crystal	symmetry	case	functional	remark	result	measured
YMnIn	C2/m, no. 12	-	DFT (r2SCAN)	-	Debye temperature from elastic wave velocities 277.9 K	-
Mo3MnSn2C2	P3m1, no. 156	-	DFT (PBEsol)	-	magnetic moment 0.12 Bohr magnetons per atom	-
CaYCo	Cmcm	spins alternating (100) planes	DFT (PBEsol)	-	calculated bandgap energy 0.00 eV	-
IrNi5	C2/m, no. 12	+1.6% [001] uniaxial strain	PET-OMat-S (machine-learned potential)	-	strain energy 2.186 meV atom⁻¹; uniaxial tensile stress (negative in compression) 3.724 GPa	-
Rh4PtNi	Pm, no. 6	-	HSEsol	-	calculated bandgap energy 0.00 eV	-
ordered Ba0.5Ca0.5SnO3	R32, no. 155	-	SevenNet-l3i5 (machine-learned potential)	without LO-TO splitting	maximum zone-center phonon frequency (no LO-TO splitting) 693 cm^-1	-
Cd4Hf3SnO12	P-1, no. 2	+1.5% [001] uniaxial strain	PET-OMat-S (machine-learned potential)	-	volume per atom 12.8 Å3/atom	-
Zr2CdC	P63/mmc, no. 194	-	BEEF-vdW	-	density of states N(E) averaged over approximately EF ± 0.2 eV 0.720 states/eV per atom	-
La2Ru2Al2C	C2/m	-	DFT (r2SCAN)	doubtful: it includes the strain energy of another functional's geometry	formation energy per atom -0.56 eV per atom	-
Sc5Ga4	C2/m, no. 12	-	DFT-LDA	-	formation energy per atom -0.59 eV per atom	-
Mo2CoGe	F-43m	-	WC	-	density of states N(E) averaged over approximately EF ± 0.2 eV 0.732 states/eV per atom; Fermi velocity averaged over the Fermi surface 2.776 10⁵ m/s; spin polarization near EF 59.42 %; maximum atom-resolved spin moment 0.729 μ_B	-
Sc5Ag4In	P4/mmm, no. 123	-	TPSS	doubtful: it includes the strain energy of another functional's geometry	formation energy per atom -0.31 eV per atom	-
Pd10InHgSe2	I4/mmm, no. 139	-	hybrid DFT (HSE06)	-	calculated bandgap energy 0.00 eV	-
In2AlGaS4	C2	at 2 GPa	DFT (r2SCAN)	-	volume per atom 22.8 Å3/atom	-
Nb3WAl2C2	P3m1, no. 156	-	DFT (PBEsol)	-	volume per atom 14.0 Å3/atom	-
Ag7Pd2	I4/mmm, no. 139	in the Ag7Cu2 lattice	DFT (r2SCAN)	-	mean nearest-neighbor separation 2.803 Å; average Pd-site bond length (12 nearest neighbors) 2.805 Å	-
Ag2GeS3	Cc, no. 9	(001) plane strained biaxially by +3%	hybrid DFT (HSE06)	-	calculated bandgap energy 1.43 eV	Ag2GeS3 (Cmc21): optical gap 2.04 eV (extrapolated as for an indirect gap, at an unstated temperature, by diffuse reflectance, on a polycrystalline sample)
β-USi2	P6/mmm, no. 191	(10-10) plane strained biaxially by +1%	PET-OMat-S (machine-learned potential)	-	strain energy 1.883 meV atom⁻¹; mean in-plane normal stress in the tension-positive convention 1.674 GPa	-
CaCo2As2	I4/mmm	-	DFT (r2SCAN)	-	magnetic moment 0.33 Bohr magnetons per atom	-
YPdSb2	P4/nmm	-	PBEsol+D3(BJ)	-	formation energy per atom -0.91 eV per atom	-
Au2CdGeS4	Pmn21, no. 31	(100)-plane biaxial strain: +1.6%, cell clamped out of plane	DFT (PBEsol)	-	calculated Eg^dir 1.060 eV	-
RhFeNi2O6	R3, no. 146	R3 chemical order, 75% hetero-pairs	vdW-DF2	doubtful: it includes the strain energy of another functional's geometry	E − E(R3 order, 100% unlike pairs) -6.237 meV atom⁻¹	-
C9H5N	P-1, no. 2	(010)-plane biaxial strain: +3%, cell clamped out of plane	r2SCAN+rVV10	-	hole eff. mass (directional harmonic avg.) 3.368 m₀; strain energy 2.766 meV atom⁻¹; mean in-plane normal stress in the tension-positive convention 1.127 GPa	-
Mg2YSbO6	R3	-	TASK	-	electron band mass 0.62 m₀	-